Computed values

We ran PET-OMAD-S (machine-learned potential) on La2Se4Sr in Fd-3m and found that its V/N is 35 Å³ per atom.

When BaLi2S2 in I4/mmm is calculated with PET-OMat-S (machine-learned potential), the V/N is 21 Å³ per atom.

When Sb2Te3 (R-3m) is measured, the volume is 31.24 Å³/atom (diffraction). We ran HSE06+D3 on Sb2Te3 in P-3m1 and found that its V/N is 33 Å³ per atom.

We ran B3LYP on NaLiTeO4 in I-4 (+0.8% uniaxial strain along [110]) and found that its V/N is 17 Å³ per atom.

We ran r²SCAN+D3(BJ) on Br2H2Pt in Cmmm and found that its V/N is 18 Å³ per atom.

We ran r²SCAN+rVV10 on ordered TiAgCuIn0.5Al0.5 in P-4m2 and found that its V/N is 16 Å³ per atom.

When AlSr in I4/mmm is calculated with r2SCAN, the V/N is 31 Å³ per atom.

When CaF6Te in C2/m is calculated with PBEsol, the V/N is 20 Å³ per atom.

We ran HSE06 on MgTl2SiSe4 in I-42m (+1% biaxial strain in the (001) plane) and found that its V/N is 28 Å³ per atom.

When Al3Ir4W in P4/mmm is calculated with PET-OMat-S (machine-learned potential), the V/N is 14 Å³ per atom.

We ran PBEsol on BaB2GeO6 in R-3 and found that its V/N is 12 Å³ per atom.

When In5P4Sb in I-4 is calculated with PBEsol+D3(BJ), the V/N is 27 Å³ per atom.